Calculated properties

Experiment gives unstrained CaO (Fm-3m) a volume of 13.97 Å³/atom (293 K, diffraction). When lime (CaO) ((001)-plane biaxial strain: +3%) is calculated with PET-MAD-S 1.6 (machine-learned potential), the volume is 14.5 Å³ per atom.
When an ultrathin sheet of MgCdBr₄ is calculated with DFT-r2SCAN, the electron affinity is 3.46 eV.
When cubic ScLaCrGa₆ in F-43m (lattice parameters set to SmLaCrGa₆ values) is calculated with DFT-PBE, the mean distance to the nearest neighbour is 2.682 Å and the mean distance from the Sc site to its 12 nearest neighbours is 3.190 Å.
We ran r2SCAN+D3(BJ) on H3TeCCl3 in P21/c (+1% uniaxial strain along [010]) and found that its longest distance from Cl to its first shell of neighbours is 2.933 Å and its mean transverse strain is -0.371 %.
When trigonal YGe₂InTe₅ in P3m1 is calculated with optB88-vdW, the volume is 30.9 Å³ per atom.
When rhombohedral In₂SbAl₂As₅ in R3m is calculated with DFT-r2SCAN, the volume is 27.3 Å³ per atom.
We ran DFT-PBEsol on tetragonal MnFePd₆ in P4/mmm and found that its magnetic moment is 1.09 μB per atom.
When monoclinic Ni₃Fe₄ in C2/m is calculated with DFT-PBEsol, the volume is 11.0 Å³ per atom.
Experiment gives Al0.5In0.5N (alloy, wurtzite, P63mc) an optical gap of 2.56 eV (film, sputtered on sapphire, degenerate n-type 10^20-10^21 cm-3, Burstein-Moss shifted). When trigonal InAlN₂ in P3m1 (uniaxially strained by -1.5% along [0001]) is calculated with WC, the calculated band gap is 1.11 eV.
When monoclinic W₄S₅Se₃ in Cm (ordered Cm structure with 55% unlike-atom pairs) is calculated with PBE+D3(BJ), the volume is 18.4 Å³ per atom.
We ran SevenNet-l3i5 (machine-learned potential) on rhombohedral LiMn₃Fe₂O₈ in R3m (pressure: 1.5 GPa) and found that its volume is 10.9 Å³ per atom.
When hexagonal W₃NbS₈ in P-6m2 ((0001)-plane biaxial strain: +3%) is calculated with r2SCAN+rVV10 (remark: doubtful), the density of states within about 0.4 eV of the Fermi level is 0.185 states/eV per atom.
When hexagonal Nb₄VC₂N₃ in P-6m2 is calculated with MACE-MPA-0 (machine-learned potential), the shear modulus (Hill average) is 139.7 GPa, the Young's modulus (Hill average) is 370.6 GPa, the elastic constant C11 is 562.9 GPa, the elastic constant C12 is 245.6 GPa, the elastic constant C13 is 232.8 GPa and the elastic constant C33 is 664.5 GPa.
When tetragonal SnCdS₂ in P4mm (lattice parameters set to SnZnS₂ values) is calculated with rev-vdW-DF2, the mean distance to the nearest neighbour is 2.620 Å and the mean distance from the Cd site to its 4 nearest neighbours is 2.576 Å.
Experiment gives CdZnSe2 (alloy, F-43m) a band gap of 2.1 eV (experimental value quoted from Adachi's 2009 compilation). We ran HSE06@PBE on CdZnSe2 in P3m1 and found that its calculated band gap is 1.66 eV.
We ran rev-vdW-DF2 on hexagonal GaBN₂ in P-6m2 and found that its volume is 12.7 Å³ per atom.
In the lab, Cu2S (P43212) shows a volume of 15.02 Å³/atom (diffraction). We ran PET-MAD-S 1.6 (machine-learned potential) on tetragonal Cu₂S in I4₁/amd and found that its volume is 15.1 Å³ per atom.
We ran r2SCAN+D3(BJ) on trigonal VReSTe₃ in P3m1 (pressure: 2 GPa) and found that its lattice constant a is 3.426 Å, its lattice constant c is 12.76 Å, its density is 8.349 g/cm³, its mean distance to the nearest neighbour is 2.570 Å, its shortest distance from V to its first shell of neighbours is 2.354 Å and its longest distance from V to its first shell of neighbours is 2.354 Å.
When InGa2As3 in Imm2 (on the lattice of InGa2P3) is calculated with DFT-PBEsol, the calculated band gap is 0.51 eV.
When orthorhombic MgZn₂Se₃ in Imm2 is calculated with PBE+D3, the calculated band gap is 1.67 eV.
When tetragonal TiTaC₂ in P4/mmm is calculated with DFT-PBE, the formation energy is -0.87 eV per atom.
We ran DFT-r2SCAN on tetragonal Sr₂TiSnO₆ in P4/mmm and found that its lattice constant a is 5.638 Å, its lattice constant c is 4.003 Å, its density is 5.713 g/cm³, its mean distance to the nearest neighbour is 2.138 Å, its shortest distance from Sn to its first shell of neighbours is 2.001 Å and its longest distance from Sn to its first shell of neighbours is 2.040 Å.
We ran PBE+D3(BJ) on 3R-MoSSe in R3m and found that its volume is 18.4 Å³ per atom.
We ran rev-vdW-DF2 on hexagonal MoTe₂ ((0001)-plane biaxial strain: +2%) and found that its strain normal to the (0001) plane is -1.030 %.
We ran SCAN on orthorhombic TiVO₄ in Pmn2₁ (remark: doubtful: it includes the strain energy of another functional's geometry) and found that its formation energy is -3.03 eV per atom.
When Ti4AlC3 in P63/mmc is calculated with PET-OMAD-S (machine-learned potential), the formation energy is -0.86 eV per atom.
When AlGaSb2 in P4/mmm is calculated with DFT-PBE, the density of states within about 0.2 eV of the Fermi level is 0.544 states/eV per atom and the mean Fermi velocity is 8.489 10⁵ m/s.
When tetragonal Sc₃Ga₂N₅ in I4/mmm is calculated with PET-MAD-S 1.6 (machine-learned potential), the formation energy is -1.36 eV per atom.
We ran SevenNet-0 (machine-learned potential) on cubic CoRh₂ in Fm-3m (remark: without LO-TO splitting) and found that its highest zone-center phonon is 229 cm⁻¹.
We ran SevenNet-l3i5 (machine-learned potential) on ScBi2GaO6 in R3 and found that its bulk modulus is 102 GPa.
When rhombohedral LuGaAl₂O₆ in R3 is calculated with SCAN, the calculated smallest direct gap is 4.492 eV.
We ran WC on tetragonal LaRu₂P₂ in I4/mmm ((110)-plane biaxial strain: +1.2%) and found that its density of states within about 0.2 eV of the Fermi level is 0.502 states/eV per atom, its energy relative to the unstrained cell is 4.201 meV/atom and its mean in-plane stress, positive in tension is 3.083 GPa.